Computed values

As measured, CuAlS2 (chalcopyrite, I-42d) has a band gap of 3.5 eV (298 K). According to N12-SX, CuAlS2 (P-4m2) has a calculated band-gap energy of 2.9 eV.

When unstrained PbHfO3 (perovskite, Pbam) is measured, the band gap is 3.4 eV (optical measurement). According to GLLB-SC, PbHfO3 (R3m) (-2.25% biaxial strain in the (0001) plane) has a calculated band-gap energy of 5.3 eV.

At the SevenNet-l3i5 (machine-learned potential) level, In2Al3N4Sb (R3m) (remark: doubtful: it relaxed to a cell whose proportions differ from the given one's by over 8%) shows a min. optical phonon freq. at Γ (imag. as negative) of 41.52 1/cm.

According to r2SCAN+rVV10, La2NiSi3 (Pmm2) has a cell volume per atom of 21 Å^3/atom.

At the DFT-r2SCAN level, wurtzite-stannite Ag2ZnSiS4 shows a static dielectric constant κ of 8.

At the DFT-HSE06 level, Li2GaScO4 (I-4) shows a calculated band-gap energy of 5.9 eV.

According to rev-vdW-DF2, Ca2SnTe3 (P-3m1) has a calculated band-gap energy of 1.1 eV.

According to MACE-MPA-0 (machine-learned potential), Ba2HfOS3 (Immm) has a bulk modulus B_0 of 60 GPa.

At the TM level, MgAg2SiSe4 (I-42m) (+3% uniaxial strain along [001]) shows a strain energy per atom of 1.947 meV atom⁻¹ and a uniaxial stress (tension positive) of 0.892 GPa.

At the AM05 level, Ca2FeWO6 (Fm-3m) (remark: doubtful: the run may have ended in a false, metastable or unconverged electronic or spin state) shows an electronic density of states near the Fermi level (within about 0.2 eV) of 0.487 states/eV per atom, a spin polarization around the Fermi energy of -30.73 % and a largest atomic spin magnetic moment of 2.044 μB.

At the DFT-r2SCAN level, AlIn3Se4 (Pm-3m) shows a cell volume per atom of 24 Å^3/atom.

At the DFT-r2SCAN level, Li2TlSbO4 (I-42m) (on the lattice of Li2TlAsO4) shows a static dielectric constant κ of 13.